First-principles data

crystal  space group  case  functional  remark  result  observed
Cu2ZnSiTe3S  P1  -  Meep, on r2SCAN+rVV10 with the gap of HSE06  -  wire-grid extinction ratio at 365 nm 20.5 dB; wire-grid transmittance at 365 nm 70 %  -
double perovskite Sr2NdBiO6 (111)  -  -  r2SCAN meta-GGA  -  surface energy 1.07 J/m²  -
TiGe2O6  C2/c  -  r2SCANh  -  net magnetic moment 0.00 μB per atom  -
NaMn3(CO3)4  P-1  temperature: 300  r2SCAN+U  without scattering by spins  lattice thermal conductivity in its best direction at 300 K by the Boltzmann equation in r2SCAN+U 4.39 W/(m K); mean lattice thermal conductivity with one isotope of each element at 300 K by the Boltzmann equation in r2SCAN+U 3.62 W/(m K); lattice thermal conductivity along a at 300 K by the Boltzmann equation in r2SCAN+U 3.85 W/(m K); lattice thermal conductivity along b at 300 K by the Boltzmann equation in r2SCAN+U 4.22 W/(m K); lattice thermal conductivity along c at 300 K by the Boltzmann equation in r2SCAN+U 3.36 W/(m K)  -
inverse perovskite Sc3AlN (110)  -  -  r2SCAN meta-GGA  -  work function 2.69 eV  -
YMn2Pd9  P4/mmm  (001) surface  r2SCAN meta-GGA  -  surface energy 1.64 J/m²  -
Mg2Si2AsP3  C2  temperature: 300, mass of: Mg, mass: 112.4  Boltzmann equation in r2SCAN, with Mg's mass set to 112.4  -  share of the lattice thermal conductivity that is tunnelling between modes at 300 K by the Boltzmann equation in r2SCAN, with one element's mass changed 0.54 %; share of the heat-carrying phonons' scattering that is by four-phonon collisions at 300 K by the Boltzmann equation in r2SCAN, with one element's mass changed 6.9 %; free path beyond which half of the heat is carried at 300 K by the Boltzmann equation in r2SCAN, with one element's mass changed 326.5 nm; lattice thermal conductivity along a at 300 K by the Boltzmann equation in r2SCAN, with one element's mass changed 11.57 W/(m K); lattice thermal conductivity along b at 300 K by the Boltzmann equation in r2SCAN, with one element's mass changed 11.86 W/(m K); lattice thermal conductivity along c at 300 K by the Boltzmann equation in r2SCAN, with one element's mass changed 12.36 W/(m K)  -
perovskite YMnO3  -  -  r2SCAN+U  -  calculated least direct gap 0.54 eV; calculated band gap with spin-orbit coupling 0.54 eV  YMnO3 (P63cm): optical gap = 1.35 eV (powder, absorption edge); YMnO3 (hexagonal, P63cm): optical gap = 1.28 eV (single crystal, 298 K, absorption edge)
ScAu3  Pmmn  -  r2SCAN meta-GGA  -  formation energy -0.68 eV per atom  -
SrZn  Cmcm  -  r2SCAN meta-GGA  the magnetic order is undecided  net magnetic moment 0.07 μB per atom  -
BaZn2Sb2  Pnma  -  r2SCAN with the gap of HSE06, with independent particles  -  film's extinction coefficient k at 365 nm 3.09; film's refractive index n at 365 nm 3.33  -
Sc4TiN5  I4/mmm  -  r2SCAN meta-GGA  -  least plasma energy over polarisations 2.38 eV; ratio of the second-greatest to the greatest of the three principal plasma energies 1; share of sunlight that a flat surface absorbs 64 %; transmittance of daylight through a film 10 nm thick 63 %; plasmonic quality −ε1/ε2 at 633 nm 0.00; reflectance at 633 nm 20 %  -
Ni2FeSbO6  R3  -  r2SCAN+U  -  formation energy -1.51 eV per atom  -
Bi2Sb2Se3  R-3m  -  optB86b-vdW  -  density 7.21 g/cm³; energy above competing phases 4 meV/atom; states at Fermi level 0.03 per eV per atom  -
K3Na(SO4)2  P-3m1  -  r2SCAN+rVV10  -  calculated band gap 6.44 eV  -
Zr2Zn  I4/mmm  -  phonons alone in r2SCAN, at 300 K  -  mean free path of electrons at 300 K in r2SCAN 2.5 nm  -